First-principles data

| Crystal | Space group | System | Method | Result | lab value |
|---|---|---|---|---|---|
| ZnSn2CaO4 | #107 | - | LDA | theoretical E_gap 1.50 eV | - |
| Zr3Hf2O10 | #139 | +2% biaxial strain in the (001) plane | r2SCAN | directionally averaged hole effective mass (harmonic mean) 0.693 m_0 | - |
| ScGa5N6 | #156 | - | PBE | C13 87.99 GPa; C33 312.5 GPa; C44 57.29 GPa; Poisson's ratio (Voigt–Reuss–Hill average) 0.289; polycrystalline longitudinal sound velocity 7.057 km s⁻¹; speed of sound (shear waves, polycrystal) 3.843 km s⁻¹ | - |
| τ-AlMn | - | - | LDA | volume 12.3 Å³/atom | - |
| Heusler AlFe2Cr | - | - | PBEsol | unit-cell parameter a 5.597 Å; density ρ 7.225 g/cc; average nearest-neighbour interatomic distance 2.423 Å | a = 5.784 Å (powder, synchrotron XRD) |
| BiTlI4 | #65 | - | PBEsol | unit-cell parameter a 10.95 Å; lattice parameter b 11.16 Å; cell length c 4.521 Å; density ρ 5.537 g/cc; average nearest-neighbour interatomic distance 3.107 Å | - |
| HfTa2C3 | P-3m1 | - | r2SCAN | formation enthalpy -0.91 eV/atom | - |
| AgSrOF | #129 | at 8 GPa | PET-OMat-S (machine-learned potential) | lowest optical phonon frequency at Γ (imaginary shown as negative) -90.35 cm⁻¹ | - |